First-principles data

## TlAlPAs (R3m)
PBEsol+D3(BJ) results
calculated minimum vertical band gap: 0.335 eV

## Cs3SbAsBr9 (P3m1), on the lattice of Cs3SbAsI9
GGA-PBE results
calculated minimum vertical band gap: 2.314 eV

## ZnMgSi₂N₄ (No. 7)
GGA-PBE results
calculated minimum vertical band gap: 3.865 eV

## HfZrPb₂O₆ (No. 123), in the Pb₂ZrTiO₆ lattice
HSE results
calculated minimum vertical band gap: 3.405 eV

## 2H-CuAlO2 (P63/mmc)
r²SCANh results
calculated minimum vertical band gap: 3.667 eV

## orthorhombic Ti₂La₂O₇ (No. 36), -3.6% [010] uniaxial strain, lateral dimensions fixed
GGA-PBEsol results
calculated minimum vertical band gap: 2.825 eV
measured: unstrained Ti2La2O7 (monoclinic perovskite, P21): band gap = 3.8 eV

## Na2BiSbO6 (R3), +2% biaxial strain in the (0001) plane
HSE06@PBE results
calculated minimum vertical band gap: 2.694 eV

## AlYSi₂O₇ (No. 5)
HSEsol results
calculated minimum vertical band gap: 6.635 eV

## rutile HfO₂ (No. 136), P = 6 GPa
HSE06@PBE results
calculated minimum vertical band gap: 5.824 eV
measured: HfO2 (phase not stated) at ambient pressure: smallest direct gap = 5.9 eV

## ordered Mg₀.₂₅Zn₀.₇₅O (No. 156), uniaxial [0001] strain of -2%
rSCAN results
calculated minimum vertical band gap: 1.667 eV
measured: Mg0.25Zn0.75O (alloy, wurtzite, P63mc): band gap = 3.8 eV (film, 300 K, optical absorption)

## TiSi₃O₈ (No. 115), uniaxial [001] strain of -1%
r²SCAN results
calculated minimum vertical band gap: 4.824 eV

## rock-salt KCl, P = 2 GPa
HSE06@PBE results
calculated minimum vertical band gap: 6.785 eV
measured: KCl (rock-salt, Fm-3m) at ambient pressure: band gap = 8.5 eV (approximate)

## VTaO₅ (No. 11), shear strain of +1.2% between the [100] and [010] directions
optB88-vdW results
remark: doubtful: the cell may not be fully relaxed
calculated minimum vertical band gap: 2.094 eV

## GaIn₂P₂As (No. 44)
GW (G₀W₀@PBE) results
calculated minimum vertical band gap: 0.746 eV

## KNO₃ (No. 160)
LDA results
calculated minimum vertical band gap: 2.872 eV

## Al₂YLuO₆ (No. 123), in the LaYAl₂O₆ lattice
GGA-PBEsol results
calculated minimum vertical band gap: 3.487 eV

## wurtzite GaN (No. 186)
HSEsol results
calculated minimum vertical band gap: 2.922 eV
measured: band gap = 3.3 eV (0 K, direct)

## Pb2TiSnO6 (P4/mmm)
GGA-PBEsol results
calculated minimum vertical band gap: 1.789 eV

## argutite (GeO₂), +1% (001) biaxial strain
HSE06@PBE results
calculated minimum vertical band gap: 2.881 eV
measured: unstrained GeO2 (rutile, P42/mnm): band gap = 4.68 eV (10 K, optical absorption)

## ordered Sn₀.₅Si₀.₅O₂ (No. 3)
HSE03 results
calculated minimum vertical band gap: 4.135 eV

## MgZnO2 (P3m1)
GGA-PBEsol results
calculated minimum vertical band gap: 1.692 eV
measured: MgZnO2 (alloy, P63mc): band gap = 4.5 eV (film)

## AlB₂N₃ (No. 12)
LAK results
calculated minimum vertical band gap: 3.777 eV

## Sc₂O₃ (No. 167), uniaxial [0001] strain of +1%
revTPSS results
calculated minimum vertical band gap: 4.497 eV
measured: unstrained Sc2O3 (Ia-3): optical gap = 5.65 eV (polycrystal, Tauc analysis of the UV absorption edge)

## MgCsCl₃ (No. 194)
HSE results
calculated minimum vertical band gap: 6.806 eV
measured: band gap = 8.5 eV

## PbPTe₃ (No. 14)
r²SCANh results
calculated minimum vertical band gap: 1.280 eV

## LaBiIn2O6 (P-3m1)
GGA-PBEsol results
calculated minimum vertical band gap: 2.432 eV

## Al3P2As (I-4m2)
PBE+D4 results
calculated minimum vertical band gap: 1.902 eV

## Ti₂LaKO₆ (No. 123), under biaxial strain of +2.4% in the (001) plane, other dimensions fixed
HSE results
calculated minimum vertical band gap: 3.420 eV

## alumotantite (TaAlO₄), +1.6% (010) biaxial strain
GGA-PBE results
calculated minimum vertical band gap: 3.416 eV

## Bi3SbTe6, sheet
HSE06@PBE results
calculated minimum vertical band gap: 1.625 eV

## α-Ga₂O₃, -1% (0001) biaxial strain
LDA results
calculated minimum vertical band gap: 3.049 eV
measured: unstrained Ga2O3 (α (corundum), R-3c): smallest direct gap = 5.3 eV

## ordered Hf₀.₇₅Ti₀.₂₅O₂ (No. 38)
PBEsol+U results
calculated minimum vertical band gap: 3.333 eV